DFT results

Boltzmann transport at a constant relaxation time (r²SCAN's bands fitted to HSE06's, with spin-orbit coupling) gives BiPbSbTe (R3m) (temperature: 300, bands: hse06, doping: 19) a Seebeck coefficient at room temperature and a hole concentration of 10¹⁹ cm⁻³ in the constant relaxation time approximation of 82 μV/K, a conductivity effective mass m*_c for 10¹⁹ cm⁻³ p-type doping at room temperature of 0.09 m_e, a p-type complexity factor N_v*K* at room temperature and p = 10¹⁹ cm⁻³ of 9.5, a maximum p-type power factor at room temperature (τ = 10 fs) of 9.1 μW/(cm K²), a maximum p-type power factor along the best axis at room temperature (τ = 10 fs) of 13.0 μW/(cm K²) and a peak σS² along the most favourable axis relative to σS² along the least favourable axis at equal p-type doping (300 K) of 6.1.

HSE gives WO3 (P6) a computed minimum direct energy gap of 3.83 eV. In the lab, WO3 (P21/c) shows a smallest direct gap of 3.5 eV (direct optical gap, photoelectrochemical).

r²SCAN predicts that the erbium cobalt boride ErCoB4 (Cmmm) has a V/N of 9 Å³/atom.

PBEsol, with HSE06's band energies predicts that chalcopyrite CuBS2 (carriers: holes) has a ρ_acoustic/ρ_total for holes, to the nearest 5% of 10 % and a HSE06 valence-band density-of-states mass of 0.79 m_e.

Boltzmann equation in the hybrid HSE06 gives PbCdF6 (R-3) (temperature: 300) (remark: relaxed again to an a axis 8% longer than its try's) a HSE06 mean relative line width of the phonon modes at room temperature from the Peierls-Boltzmann equation of 9.13 %.

HSE predicts that Ca2BN2Cl (R-3m) has a computed minimum direct energy gap of 4.58 eV. Measurements on Ca2BN2Cl (Pnma) find a band gap of 3.99 eV (powder, diffuse reflectance).

r²SCAN gives Ga2AgAsS2 (P6_3mc) a V/N of 22 Å³/atom.

r²SCAN+rVV10 gives the scandium palladium antimonide ScPd2Sb (Fm-3m) a heat of formation of -0.9 eV per atom.

r²SCAN+U gives the (112) face of double perovskite MnNiLa2O6 (P2_1/c) an E_surf of 1.4 J/m2.

r²SCAN gives intermetallic CoBe8Ga (R-3m) a modulus of rigidity of 106 GPa and a Young's modulus of 254 GPa.

r²SCAN+U gives koechlinite (MoBi2O6) a calculated density of 8.07 g/cm3 and an energy above the convex hull of competing phases of -20 meV per atom. In the lab, MoBi2O6 (Pca21) shows a density of 8.26 g/cm³ (γ, koechlinite, pycnometry).

r²SCAN+rVV10 predicts that the (10-10) face of SnAu3CsSi2Te6 (P3) has an E_surf of 0.2 J/m2.

a fit to the RPA's screening (on r²SCAN's bands) gives the lead cadmium sulfide Pb2CdS3 (P-3m1) a range-separation parameter of 1.23 Å⁻¹.

r²SCAN+U predicts that the lithium copper oxide LiCuO2 (C2/m) (temperature: 300) has a κ_ph ∥ c (300 K, BTE, r2SCAN with Hubbard U) of 6.12 W m⁻¹ K⁻¹.

r²SCAN+rVV10 gives the (001) surface of KBeP3O9 (P212121) a VBM depth below vacuum of 8.1 eV.

r²SCAN predicts that NiCaBN (P4/nmm) has an electrical resistivity at 300 K of 47 uOhm cm.